Simulation summary

NiAu4Li (P4/mmm) by PBEsol (remark: without LO-TO splitting) → highest zone-center phonon 391 cm⁻¹
MgLu$_2$Zn (Fm$\bar{3}$m) by HISS (remark: without LO-TO splitting) → highest zone-center phonon 241 cm⁻¹
Rb$_2$AgTeH (P4/mmm) by r2SCAN → volume 30.1 Å³ per atom
YLaAl$_2$O$_6$ (R$\bar{3}$) by SevenNet-l3i5 (machine-learned potential) → lowest optical phonon at the zone centre (negative if imaginary) 101.6 cm⁻¹
MgGa$_2$Al$_2$ (I4/mmm) by MACE-MPA-0 (machine-learned potential) → elastic constant C44 5.82 GPa, Poisson's ratio (Hill average) 0.409, longitudinal speed of sound in a polycrystal 4.503 km/s, transverse speed of sound in a polycrystal 1.767 km/s, elastic Debye temperature 223.7 K
Mo$_4$VRu (P4/mmm) by SevenNet-0 (machine-learned potential) → volume 15.2 Å³ per atom
InGa$_3$Al$_2$P$_6$ (C222) by PET-OMAD-S+D3(BJ) (machine-learned potential) (remark: without LO-TO splitting) → highest zone-center phonon 436 cm⁻¹
Sb$_4$Se$_4$TeS (P2/m), -1.5% equibiaxial strain in (001) by HSE06+D3(BJ) → calculated band gap 0.15 eV
LaPtSn (P-6m2), -3.6% biaxial strain in the (11-20) plane, other dimensions held by r2SCAN → density of states within about 0.2 eV of the Fermi level 0.416 states/eV per atom, mean Fermi velocity 4.888 10⁵ m/s, energy relative to the unstrained cell 41.23 meV/atom, mean in-plane stress, positive in tension -8.080 GPa
zincblende aluminum arsenide by PBEsol → volume 22.9 Å³ per atom; vs experiment: volume 22.67 Å³/atom (diffraction)
CaCu$_4$Cd (F$\bar{4}$3m), using the CaCu$_4$In cell parameters by r2SCAN (remark: without LO-TO splitting) → highest zone-center phonon 244 cm⁻¹
InGa$_2$Al$_3$Sb$_6$ (P3m1), +2% biaxial strain parallel to (11$\bar{2}$0), zero out-of-plane strain by HSE06 → calculated smallest direct gap 0.508 eV, energy relative to the unstrained cell 9.368 meV/atom, mean in-plane stress, positive in tension 2.385 GPa
LaNiBi (F$\bar{4}$3m) by PBEsol (remark: doubtful) → mean electronic relative permittivity 23.57, long-wavelength refractive index (mean over directions) 4.855
Ga$_2$SbAs (Cm) by PET-OMAD-S (machine-learned potential) → highest zone-centre vibration of the computed cell 247.5 cm⁻¹, energy of mixing from GaSb and GaAs in the R-3m structure 6.863 meV/atom
Al$_2$N (R$\bar{3}$m) by r²SCAN+D3(BJ) → density of states within about 0.2 eV of the Fermi level 0.152 states/eV per atom
CaPtSiGe$_2$ (I4mm) by PET-OMat-S (machine-learned potential) → lowest optical phonon at the zone centre (negative if imaginary) 95.55 cm⁻¹
LaSO$_3$Cl (P2$_1$/m) by LDA → formation energy -2.41 eV per atom
Mg$_2$Zn$_2$S$_3$Te (Amm2), under an applied pressure of 4 GPa by HSE06 → calculated band gap 2.07 eV
TaCo$_2$B$_2$ (I4/mmm) by HSE06 (remark: without LO-TO splitting) → highest zone-center phonon 653 cm⁻¹
CaCdGa3 (I-4m2) by LDA → formation energy -0.38 eV per atom
YFI2 (P63/mmc), +1.5% biaxial strain in the (11-20) plane by rVV10 → energy relative to the unstrained cell 2.092 meV/atom, mean in-plane stress, positive in tension 0.757 GPa
KTaSe$_2$ (P$\bar{6}$m2) by PBEsol → bulk modulus 66 GPa
BaCrNiAs2 (I-4m2), +1.2% biaxial strain in the (100) plane by PBEsol+DMFT → largest lasting moment of a d shell in the paramagnet 2.330 μB, largest instantaneous moment of a d shell 3.009 μB
MnPtBr6 (R-3) by TASK → magnetic moment 0.00 μB per atom